Simulation summary

Formula  Symmetry  Case  Method  Volume [Å³/atom]  measured
Pd9AgBi2  P4/mmm  at p = 2 GPa  PET-MAD-S 1.6 (machine-learned potential)  16.5  -
BiPOS2  P4/nmm  at p = 2 GPa  rev-vdW-DF2  17.7  -
PtAuAg2  R-3m  +2.4% uniaxial strain along [0001]  r2SCAN  16.9  -
Mn2SbBi  R-3m  -  HSE06  24.1  -
MgIn2Se4  I-4  -  MACE-MPA-0+D3(BJ) (machine-learned potential)  28.0  -
CoNi  P-3m1  -  EAM (force field)  11.0  -
SnV2S6  C2/m  antiferromagnetic order between adjacent (010) planes  r2SCAN+D3(BJ)  19.7  -
C4H10N2O4  P212121  at p = 2 GPa  r2SCAN+D3(BJ)  7.3  C4H10N2O4 (P212121) at ambient pressure: volume = 8.11 Å³/atom (diffraction)